DFT results

| formula | space group | system | measured | theory | result |
|---|---|---|---|---|---|
| KCO$_{2}$H | Cmcm | - | formation enthalpy -679.7 kJ/mol, or -1.409 eV/atom (298.15 K, critically evaluated thermochemical data) | vdW-DF-cx | energy of formation -1.45 eV per atom |
| Al$_{4}$GaIr$_{5}$ | P4/mmm | on the lattice of Co5GaAl4 | - | WC | density of states within about 0.2 eV of the Fermi level 0.213 states/eV per atom |
| Zr$_{2}$Se$_{3}$Te | C2/m | - | - | rev-vdW-DF2 | volume 26.5 Å³ per atom |
| Ti$_{6}$TeS | Pm | - | - | HISS+SOC | theoretical band gap 0.00 eV |
| CoV$_{2}$Ti | Immm | - | - | HSE06 hybrid DFT | lowest optical phonon at the zone centre (negative if imaginary) 189.2 cm⁻¹ |
| ZnCu$_{2}$Ca$_{2}$O$_{2}$S$_{2}$ | I4/mmm | -1.5% biaxial strain in the (100) plane | - | SCAN | theoretical smallest direct gap 1.711 eV |
| Ti4PtGa | I422 | +2.4% biaxial strain in the (110) plane, other dimensions held | - | SevenNet-l3i5 (machine-learned potential) | energy relative to the unstrained cell 11.50 meV/atom; mean in-plane stress, positive in tension 4.114 GPa |
| Sc$_{2}$AgCuS$_{3}$Te | Cm | on the lattice of CuAgAl2S3Te | - | DFT (PBEsol) | hole mass (harmonic mean over directions) 0.731 m_e |